compound, space group, case, lab value, theory, remark, theoretical VBM–CBM gap [eV]
Fe64GeSi63, Pm-3m, ISPIN = 1, -, r2SCAN meta-GGA, -, 0.00
PbTi2O6, C2/m, -, -, HSE06 hybrid DFT, -, 2.37
BaSnF4, P4/nmm, -, -, HSE06 hybrid DFT, -, 4.40
BiVSb14Te24, Cm, -, -, HSE06 hybrid DFT, -, 0.00
O4Sc4Se3, Amm2, -, -, r2SCAN+rVV10, -, 0.89
GeTe3Zr, R-3, -, -, HSE06 hybrid DFT, -, 0.32
strontium scandate, Cmcm, -, -, r2SCANh, -, 4.22
CdI6Pb2, P-31m, -, -, HSE06 hybrid DFT, -, 3.05
Ge15MoO56Sc16, C2/m, -, -, HSE06 hybrid DFT, -, 2.11
NaBaGaS3, Pnma, -, -, HSE06 hybrid DFT, -, 3.62
Al7N8Sc, Cm, -, -, HSE06 hybrid DFT, -, 5.35
O6Si2Zr, C2/c, -, -, HSE06 hybrid DFT, -, 5.96
Ir5Y6, Immm, -, -, r2SCAN meta-GGA, -, 0.00
LaPd6Zr, P4/mmm, -, -, r2SCAN meta-GGA, -, 0.00
As3In5Se3, Cm, -, -, HSE06 hybrid DFT, -, 1.07
calcium monoaluminate, P2_1/m, -, -, an optimally tuned hybrid, -, 8.44
Al16Fe3Y4, P4/mmm, -, -, r2SCAN meta-GGA, -, 0.00
Ba2O5W, Pnma, -, "band gap 3.9 eV (powder, UV-vis diffuse reflectance)", HSE06 hybrid DFT, -, 4.28
chalcopyrite copper indium disulfide, -, -, band gap 1.53 eV (bulk), QSGW, -, 1.43
lutetium digermanate, C2/m, -, -, HSE06 hybrid DFT, -, 5.68
Ag8Cu8Hg8Ge7MoS32, I-4, -, -, HSE06 hybrid DFT, -, 0.66
Cd7Ga8P8S8Sn, P1, -, -, r2SCANh, -, 1.47
Cu4Ga3Hg8PdS16, I-4, -, -, HSE06 hybrid DFT, -, 0.68
chalcopyrite MgSiAs2, I-42d, -, band gap 1.83 eV, G0W0 with spin-orbit coupling, -, 2.08
Dy2CdS4, Fd-3m, -, "band gap 2.5 eV (spinel, another study gives 1.20 eV)", HSE06 hybrid DFT, 4f levels left out, 2.03
GaGeO3, P-31m, -, -, G0W0 with spin-orbit coupling, -, 4.68
GeLiO5Ta, C2/c, -, -, HSE06 hybrid DFT, -, 5.50
TiTaSbO6, Cc, -, -, HSE06 hybrid DFT, -, 3.74
Cs3GeSe3, C2/c, -, -, DD-RSH-CAM with spin-orbit coupling, -, 3.43
Mg4SeTe3, Pmn2_1, -, -, HSE06 hybrid DFT, -, 3.32
RbSe3Tl, P2_1/c, -, -, HSE06 hybrid DFT, -, 1.65
Ba5N6Si2, P2_12_12_1, -, -, G0W0 with spin-orbit coupling, -, 2.56